Calculated properties

DFT (PBE) predicts that BaSc2TiO6 (#155) has an E_form of -3.04 eV atom⁻¹.
DFT (PBE) predicts that Pb3SSe2 (P-3m1) has a lattice parameter a of 4.346 Å, a c-axis length of 10.65 Å, a calculated density of 7.732 g/cc and an average nearest-neighbor distance ⟨dNN⟩ of 3.061 Å.
LAK gives As2Sb2S3Te3 (#8) a calculated band gap of 0.20 eV.
MACE-MPA-0 (machine-learned potential) predicts that Pt5Ni3 (#35) has an E_form of -0.05 eV atom⁻¹.
DFT (r2SCAN) predicts that cubic LaAlO3 (Pm-3m) (-2% biaxial strain in the (111) plane) (remark: without LO-TO splitting) has a maximum zone-center phonon frequency (no LO-TO splitting) of 718 cm⁻¹.
rigid-ion Morse (force field) predicts that GeSi2O6 (#5) (under +3% shear between [010] and [100]) has a lowest ω_opt(Γ) (< 0 if imaginary) of 137.6 cm⁻¹.
PBE+SOC predicts that Ir2Pd (#139) (under biaxial strain of +1.6% in the (001) plane, other dimensions fixed) has a mean density of states in a window of roughly ±0.2 eV centred on EF of 1.256 states/eV per atom and an avg. Fermi velocity vF of 3.710 10⁵ m/s.
MACE-MPA-0 (machine-learned potential) predicts that NaZn4Bi2 (#166) has an E_form of 0.05 eV atom⁻¹.
DFT (LDA) gives In3GaSb4 (#215) a cell volume per atom of 32.2 A^3/atom.
DFT (LDA) gives CoPd3Ni2 (C2/m) a mean density of states in a window of roughly ±0.2 eV centred on EF of 1.321 states/eV per atom, a spin polarisation in the vicinity of the Fermi level of -70.58 % and a largest local magnetic moment (spin contribution) of 1.864 μB.
DFT (PBE) predicts that CoNiB2 (#123) has a mean density of states in a window of roughly ±0.2 eV centred on EF of 0.447 states/eV per atom, an avg. Fermi velocity vF of 4.290 10⁵ m/s, a spin polarisation in the vicinity of the Fermi level of 19.20 %, a largest local magnetic moment (spin contribution) of 0.574 μB, an isotropically averaged Drude plasma energy of 6.184 eV and a Drude ħω_p (ab-plane component) of 6.521 eV.
r²SCAN0 gives SnSiGe2 (#25) (remark: doubtful: the step to a band edge, which was taken from another method's bands, may not hold here) a calculated minimum direct band gap of 1.407 eV.
MACE-MPA-0 (machine-learned potential) predicts that RuNiAl2 (P4/mmm) (-1.6% biaxial strain in the (001) plane) has a cell volume per atom of 12.6 A^3/atom.
PET-OMat-S (machine-learned potential) predicts that monoclinic lanthanum orthotantalate (+0.75% [100] uniaxial strain) has a strain energy of 0.341 meV atom⁻¹ and a uniaxial stress σ (positive in tension) of 0.974 GPa.
DFT (LDA) gives rock-salt GaN (Fm-3m) a cell volume per atom of 9.2 A^3/atom. Experiment gives GaN (P63mc) a volume of 11.52 Å³/atom (diffraction).
DFT (r2SCAN) predicts that GeSSe (Pc) has a conduction-band effective mass of 0.50 m₀.